Simulation summary

Crystal; Space group; Method; Remark; Result; observed
Tl2BiP2S7; C2/c; r²SCAN; -; cohesive energy 3.28 eV/atom; -
antimony trifluoride (SbF3); Ama2; SCAN; -; cell volume per atom 15.9 Å^3/atom; volume 16.76 Å³/atom (diffraction)
A-lanthanum oxide; -; vdW-DF-cx, Reuss's bound, as under hydrostatic pressure; -; compression modulus 116 GPa; bulk modulus 113 GPa (A-type hexagonal)
Pb7Bi4Se13; C2/m; revPBE+D3; D3 may have made this false; E_form -0.48 eV/atom; -